Q: What does DFT (PBEsol) give for SnGe4Se3Te2 in I4mm?
A: The volume is 24.8 Å³/atom.

Task: estimate the SevenNet-0+D3(BJ) (machine-learned potential) result for tetragonal XeF2 in I4/mmm, no. 139.
Answer: volume 22.5 Å³/atom

Q: What does PET-MAD-S 1.6+D3(BJ) (machine-learned potential) give for orthorhombic SnZnAsP in I212121, no. 24 (uniaxial strain ε = +2.4% along [100])?
A: The volume is 23.7 Å³/atom.

Q: What does hybrid DFT (HSE06) give for rhombohedral AgKC2N2 in R-3m, no. 166?
A: The volume is 25.4 Å³/atom.
In experiments on AgKC2N2 (P-31c), the volume is 23.02 Å³/atom (diffraction).

Q: What does DFT (r2SCAN) give for rhombohedral TiMnF6 in R-3, no. 148?
A: The volume is 13.5 Å³/atom.

Task: estimate the DFT (PBEsol) result for tetragonal NbCs2Br4I2 in I4/mmm, no. 139.
Answer: volume 36.1 Å³/atom

Q: What does DFT (LDA) give for TiCo3 in I4/mmm (remark: doubtful)?
A: The volume is 10.7 Å³/atom.
As measured, TiCo3 (Pm-3m) has a volume of 11.38 Å³/atom (diffraction).

Task: estimate the DFT (r2SCAN) result for V9Se8 in P1.
Answer: volume 16.9 Å³/atom

Task: estimate the PET-OMat-S (machine-learned potential) result for LuNiPb in P63mc.
Answer: volume 20.9 Å³/atom

Task: estimate the SevenNet-0 (machine-learned potential) result for TiCo7 in Fm-3m (-1.5% biaxial strain in the (001) plane).
Answer: volume 11.2 Å³/atom

Q: What does rev-vdW-DF2 give for orthorhombic TiSTe in Aem2, no. 39?
A: The volume is 23.7 Å³/atom.

Task: estimate the DFT (PBEsol) result for tetragonal ordered Zn0.5Cd0.5KF3 in P4/mmm, no. 123 (pressurized to 3 GPa).
Answer: volume 14.6 Å³/atom

Q: What does MACE-MPA-0 (machine-learned potential) give for V2Cu3 in I4/mmm?
A: The volume is 12.6 Å³/atom.

Task: estimate the r²SCAN+SOC result for orthorhombic Al4Cu2MoNb in C222, no. 21.
Answer: volume 14.6 Å³/atom

Task: estimate the hybrid DFT (HSE06) result for layered perovskite TiSr2O4.
Answer: volume 13.6 Å³/atom
Measurements on it find a volume of 13.58 Å³/atom (diffraction).

Task: estimate the DFT (r2SCAN) result for trigonal ordered In0.25Ga0.75Sb0.5As0.5 in P3m1, no. 156.
Answer: volume 27.3 Å³/atom